Simulation summary

Crystal & Symmetry & Case & Functional & Result & experiment \\
\hline
MoGa & Cmcm, orthorhombic & - & r²SCAN & theoretical density 9.142 g cm⁻³; mean NN distance 2.587 Å; lattice constant a 2.737 Å; b lattice parameter 10.05 Å; cell length c 4.377 Å; mean Ga-site bond distance (CN = 2) 2.593 Å & - \\
CsBaI$_{3}$ & Pm$\bar{3}$m, cubic & - & PBE & theoretical density 3.457 g cm⁻³; mean NN distance 3.675 Å; lattice constant a 6.787 Å; mean Ba-site bond distance (CN = 6) 3.394 Å & CsBaI3 (phase not stated): density = 4.8 g/cm³ (single crystal, Eu-doped) \\
epsilon-iron monosilicide & P2$_{1}$3, cubic & - & r²SCAN & theoretical density 6.524 g cm⁻³; mean NN distance 2.257 Å; lattice constant a 4.405 Å; mean Fe-site bond distance (CN = 13) 2.519 Å & density = 6.1 g/cm³, a = 4.489 Å (cubic) \\
TaNbP2 & Pm & - & r²SCAN & theoretical density 7.775 g cm⁻³; mean NN distance 2.430 Å; lattice constant a 6.194 Å; b lattice parameter 3.240 Å; cell length c 10.72 Å; interaxial angle β in the conventional cell 90.01 degrees & - \\
brucite-type H$_{2}$FeO$_{2}$ & - & - & rVV10 & theoretical density 3.579 g cm⁻³; mean NN distance 1.213 Å; lattice constant a 3.240 Å; cell length c 4.586 Å; mean Fe-site bond distance (CN = 6) 2.153 Å & density = 3.4 g/cm³ (C6 type), a = 3.258, c = 4.605 Å (hexagonal) \\
anti-Ruddlesden–Popper Ba4As2O & I4/mmm & - & PBEsol & theoretical density 5.222 g cm⁻³; mean NN distance 2.889 Å; lattice constant a 5.152 Å; cell length c 17.13 Å; mean Ba-site bond distance (CN = 2) 2.850 Å & a = 5.125 Å \\
Ga$_{2}$NAs & P$\bar{4}$m2, tetragonal & - & PBEsol & theoretical density 5.779 g cm⁻³; mean NN distance 2.134 Å; lattice constant a 3.596 Å; cell length c 5.076 Å; mean N-site bond distance (CN = 4) 2.056 Å & - \\
MnSb$_{2}$Se$_{4}$ & C2/m, monoclinic & antiferromagnetic order between adjacent (001) planes & rVV10 & theoretical density 5.445 g cm⁻³; mean NN distance 2.687 Å & - \\
Sc2Sb2SeTe5 & Cm & - & PBE+D3(BJ) & theoretical density 6.265 g cm⁻³; mean NN distance 2.873 Å; lattice constant a 13.92 Å; b lattice parameter 3.899 Å; cell length c 10.27 Å; interaxial angle β in the conventional cell 91.88 degrees & - \\
ordered Ga$_{0.5}$Al$_{0.5}$P & P$\bar{4}$m2, tetragonal & - & PBE & theoretical density 3.150 g cm⁻³; mean NN distance 2.383 Å; lattice constant a 3.898 Å; cell length c 5.505 Å; mean P-site bond distance (CN = 4) 2.386 Å & - \\
ZnSnO2 & P21/m & - & r2SCAN+D3(BJ) & theoretical density 6.086 g cm⁻³; mean NN distance 2.033 Å; lattice constant a 4.789 Å; b lattice parameter 3.403 Å; cell length c 7.360 Å; interaxial angle β in the conventional cell 100.6 degrees & - \\
B20 RuGe & P213 & +3% biaxial strain in the (001) plane & PBEsol & theoretical density 9.966 g cm⁻³; mean NN distance 2.440 Å; smallest first-neighbour distance of germanium 2.440 Å; longest center-to-vertex distance in the Ge coordination polyhedron 3.100 Å; strain perpendicular to the (001) plane -3.120 % & - \\
ordered In$_{0.25}$Ga$_{0.5}$Al$_{0.25}$P & Pm, monoclinic & - & PBEsol & theoretical density 3.929 g cm⁻³; mean NN distance 2.378 Å; lattice constant a 5.546 Å; b lattice parameter 3.923 Å; cell length c 7.869 Å; interaxial angle β in the conventional cell 90.04 degrees & - \\
ordered Cd$_{0.5}$Hg$_{0.5}$Se & R3m, rhombohedral & - & PBEsol & theoretical density 6.829 g cm⁻³; mean NN distance 2.646 Å; lattice constant a 4.331 Å; cell length c 21.15 Å; minimum distance from Hg to any other atom 2.656 Å & - \\
PdNi6AgIn4 & Pmm2 & - & PBE & theoretical density 8.357 g cm⁻³; mean NN distance 2.569 Å; lattice constant a 4.432 Å; b lattice parameter 5.185 Å; cell length c 8.868 Å; mean Ag-site bond distance (CN = 9) 2.717 Å & - \\
Mo$_{2}$ZrN$_{3}$ & P6$_{3}$/mmc, hexagonal & - & PBE & theoretical density 8.377 g cm⁻³; mean NN distance 2.169 Å; lattice constant a 2.976 Å; cell length c 16.80 Å & - \\